Calculations on LaIrSi3 (space group I4mm) with r2SCAN, with independent particles yield a thin-film extinction coefficient (k) at λ = 193 nm of 2.22, a 193 nm refractive index (RI) of the film of 1.76 and a thickness giving an optical density (OD) of 3 at a wavelength of 193 nm of 48 nm.

Calculations on YBe2(BO3)2(OH)·H2O (space group P1, #1) with r2SCAN+rVV10 yield a volume per atom of 9.2 A^3/atom.

Calculations on DyCuAu (space group I4mm) with phonons alone in PBEsol, at 300 K yield an electronic mean free path ℓ at room temperature of 11.0 nm.

With time-dependent r2SCAN, we obtain for lithium aluminum silicide (LiAl3Si6) (space group Pmma, #51) an energy of the dominant peak in the electron energy-loss spectrum from time-dependent DFT of 15.9 eV.

Calculations on CsSrI3 (space group Cmcm) with DFT (r2SCAN) yield a total magnetic moment per atom of 0.00 μ_B/atom.

Calculations on the (112) surface of Ta3Re (space group Immm) with DFT (r2SCAN) yield a WF of 4.73 eV.

Calculations on NbO-type WN (spin-orbit: if heavy) with Ziman's formula (on r2SCAN's electron-phonon coupling, with PBEsol's spin-orbit correction) yield a relative increase in electron-phonon resistivity with temperature at room temperature in r²SCAN (spin-orbit correction included, if any) of 0.389 % per K.

Calculations on Sr3Ca2YAlSn5O18 (space group P2_1/m, #11) with hybrid DFT (HSE06) yield a mass per unit volume of 6.04 g/cc and an E_hull (compound itself excluded from the hull) of 95 meV atom⁻¹.

Calculations on the (001) surface of Ba2Zn2BrF7 (space group P21/m) with DFT (r2SCAN) yield a surface energy of 0.41 J m⁻².

Calculations on La2NiSe2S2 (space group I4/mmm, #139) (gap: own, wavelength: 248, period: 100, width: 30, height: 150) with r2SCAN, with independent particles yield a 248 nm refractive index (RI) of the film of 2.88 and a thin-film extinction coefficient (k) at λ = 248 nm of 2.02.

With strained cells' levels (r2SCAN, without spin-orbit coupling), we obtain for Hg2GeTe4 (space group I-4, #82) (temperature: 600, bands: hse06, carriers: electrons, doping: 19) an electron DP constant of 3.4 eV.

Calculations on ZnInGaAs2S (space group Cm) with hybrid DFT (HSE06) yield a theoretical VBM–CBM gap of 1.26 eV.

With DFT (r2SCAN), we obtain for Cs4HgGa12Sb6P4 (space group I-42m, #121) a theoretical VBM–CBM gap of 0.97 eV.

With r2SCAN+rVV10, we obtain for rubidium thallium neodymium telluride (Rb3TlNd4Te8) (space group R-3m, #166) a rigidity modulus of 18 GPa and a Young's modulus of 46 GPa.

With r2SCAN+rVV10, we obtain for the (201) surface of IrTe2 (space group Pa-3) a WF of 4.75 eV. Measurements on IrTe2 (P-3m1) find a work function of 5.3 eV (single crystal, (001) face, 298 K, photoemission secondary-electron edge).

Calculations on the (100) surface of AuGa (space group Pnma) with DFT (PBEsol) yield a WF of 4.51 eV.

With r2SCAN+U, we obtain for the (0001) face of potassium manganese iron oxide (KMn2FeO6) (space group P-31m, #162) a valence band maximum below the vacuum level of 3.72 eV.

Calculations on Bi2SbAsO8 (space group P21) with r2SCAN+rVV10 yield a total magnetic moment per atom of 0.00 μ_B/atom.

With r2SCAN+rVV10, we obtain for the (010) face of potassium magnesium bismuth selenide (KMg2BiSe) (space group Cmcm, #63) a valence band maximum below the vacuum level of 2.99 eV.

With DFT (r2SCAN), we obtain for MgGeN2 (space group Pmc2_1, #26) a total magnetic moment per atom of 0.00 μ_B/atom.

Calculations on the (010) surface of AlSnF5 (space group P2/c) with DFT (r2SCAN) yield a valence band maximum below the vacuum level of 6.46 eV.

Calculations on barium niobium vanadium oxide (Ba2NbVO6) (space group I4/mmm, #139) with hybrid DFT (HSE06) yield a MFP below which phonons contribute 50% of κ_lat at room temperature (HSE06, BTE) of 31.5 nm, a fraction of the scattering of heat-carrying phonons arising from four-phonon (4ph) processes in an HSE06 Boltzmann transport calculation at room temperature of 4.3 % and a ratio of polycrystalline to single-crystal lattice thermal conductivity for 50 nm grains at room temperature in HSE06 of 61 %.

Calculations on yttrium bismuth oxide (Y2BiO2) (space group I4/mmm, #139) with DFT (r2SCAN) yield a total magnetic moment per atom of 0.00 μ_B/atom.

Calculations on MgCuSb (space group I-4c2) with DFT (r2SCAN) yield an E_form of -0.28 eV/atom.